Calculated properties

| compound | symmetry | system | theory | remark | result | experimental value |
|---|---|---|---|---|---|---|
| Os$_4$PrB$_4$ | P4$_2$/n | (100) surface | r²SCAN | - | surface energy 2.46 J/m² | - |
| ordered Hf$_{0.5}$Zr$_{0.5}$O$_2$ | I-4m2 | temperature: 300 | Boltzmann equation in r2SCAN | - | mean lattice thermal conductivity at 300 K by the Boltzmann equation in r2SCAN 10.71 W/(m K); lattice thermal conductivity in r2SCAN at 300 K in the worst direction 4.61 W/(m K); ratio of the lattice thermal conductivity in r2SCAN at 300 K in the best direction to that in the worst 3; mean width of the phonons, as a share of their frequency, in r2SCAN at 300 K 1.9 %; share of the lattice thermal conductivity that is tunnelling between modes at 300 K by the Boltzmann equation in r2SCAN 5.08 % | - |
| VNb$_2$Si$_6$ | C222 | - | r²SCAN | - | formation energy -0.49 eV per atom | - |
| PdTe$_3$ | R-3m | - | vdW-DF3-opt2 | - | net magnetic moment 0.00 μB per atom | - |
| wurtzite boron phosphide | - | - | r²SCAN | - | volume 11.7 Å³ per atom | BP (F-43m): volume = 11.68 Å³/atom (diffraction) |
| IrBa$_4$O$_6$ | R-3c | - | r²SCAN | - | formation energy -2.38 eV per atom | - |
| Ti$_3$ZnBi$_2$Sr$_2$O$_{12}$ | R3 | - | r²SCAN | - | bulk modulus 113 GPa | - |
| ordered Ga$_{0.5}$Al$_{0.5}$P | R3m | temperature: 300 | Boltzmann equation in PET-MAD, on a structure that the potential relaxed and DFT didn't | - | mean lattice thermal conductivity at 300 K by the Boltzmann equation in a learned potential 50.15 W/(m K); lattice thermal conductivity in its best direction at 300 K by the Boltzmann equation in a learned potential 54.06 W/(m K); lattice thermal conductivity in its worst direction at 300 K by the Boltzmann equation in a learned potential 42.34 W/(m K); ratio of the best direction's lattice thermal conductivity to the worst's at 300 K by the Boltzmann equation in a learned potential 1.28; mean lattice thermal conductivity with one isotope of each element at 300 K by the Boltzmann equation in a learned potential 51.29 W/(m K); mean width of the phonons, as a share of their frequency, at 300 K by the Boltzmann equation in a learned potential 0.54 % | - |
| LiBaAlTe3 | Cmcm | - | r²SCAN | - | volume 31.9 Å³ per atom | - |
| HfGeSi | Cmcm | spin-orbit: if heavy | the bands' velocities (r2SCAN, with PBEsol's spin-orbit correction) | - | plasma energy in r2SCAN, with any correction for spin-orbit coupling 3.94 eV | - |
| Ge$_4$S$_5$ | Cmcm | - | r2SCAN+D4 with independent particles and HSE06's gap, where absorption reaches 1 per μm | by direct transitions alone, 0.03 eV above the indirect gap | photon energy at which absorption reaches 1 per μm 1.84 eV | - |
| CeBiNSe2 | P4/nmm | - | r²SCAN | - | bulk modulus 60 GPa | - |
| Lu2GeI2 | R-3m | temperature: 900, bands: hse06, carriers: electrons, doping: 19 | strained cells' levels (r2SCAN, without spin-orbit coupling) | - | electrons' deformation potential 1.8 eV | - |
| RhLi$_4$H$_5$ | I4/m | - | r²SCAN | - | bulk modulus 51 GPa | - |
| In$_3$TeS$_2$Cl$_3$ | Cmc2$_1$ | - | HSE | - | calculated band gap 2.87 eV | - |
| IrTeSe | Pnma | - | Meep, on r2SCAN+rVV10 with the gap of HSE06 | - | wire-grid extinction ratio at 365 nm 53.8 dB; wire-grid transmittance at 365 nm 59 % | - |
| IrRhMgS$_4$ | Imma | - | HSE | - | calculated band gap 1.58 eV | - |
| HfSe | P-6m2 | - | r²SCAN | - | formation energy -1.35 eV per atom | - |
| delafossite ScAgO$_2$ | R-3m | - | an optimally tuned hybrid (PBE-based) | - | tuned share of exact exchange at short range 34.3 %; spread of the Wannier function that it's tuned on 1.02 Å² | - |
| Pb$_2$In$_4$Cd$_2$Mn | C2/m | - | r²SCAN | - | shear modulus 10 GPa; Young's modulus 28 GPa | - |
| CuNaSi | Pnma | (011) surface | r²SCAN | - | work function 2.70 eV | - |
| Mo2O3 | R-3c | - | HSE | - | calculated least direct gap 0.39 eV; density 7.42 g/cm³ | - |
| WV$_5$Si$_2$ | P-4m2 | - | r²SCAN | - | net magnetic moment 0.00 μB per atom | - |
| InGaAl3BiSb4 | R3m | - | HSE06+D3 | - | formation energy -0.11 eV per atom | - |
| Ga$_2$MgGeN$_4$ | I-4 | - | r²SCAN | - | density 5.27 g/cm³; energy above competing phases 41 meV/atom; cohesive energy 4.46 eV/atom | - |
| MoW$_2$O$_7$F$_2$ | C2 | - | r²SCAN | - | width of the clear window above the lowest plasmon 1.17 eV; width of the hyperbolic range of photon energy 0.00 eV; chroma C* 55; lightness L* 47; redness a* 43; yellowness b* 34 | - |
| Bi$_3$TlK$_2$ | P-3m1 | - | r2SCAN+rVV10 | - | shear modulus 9 GPa; Young's modulus 23 GPa | - |
| beta-tellurium trioxide | - | - | r²SCAN | - | formation energy -0.93 eV per atom | formation enthalpy = -348 kJ/mol (298 K) |
| Cd$_2$SrSb$_2$ | Pnma | (001) surface | r2SCAN+rVV10 | - | surface energy 0.55 J/m² | - |
| ScTi2B2N2 | R-3m | - | r²SCAN | - | formation energy -1.62 eV per atom | - |
| AgAlGeSe4 | I-4 | (101) surface | r2SCAN+rVV10 | - | surface energy 0.59 J/m² | - |
| Al$_3$Cu$_2$Dy | P6/mmm | - | r²SCAN | 4f levels left out | calculated band gap 0.00 eV | - |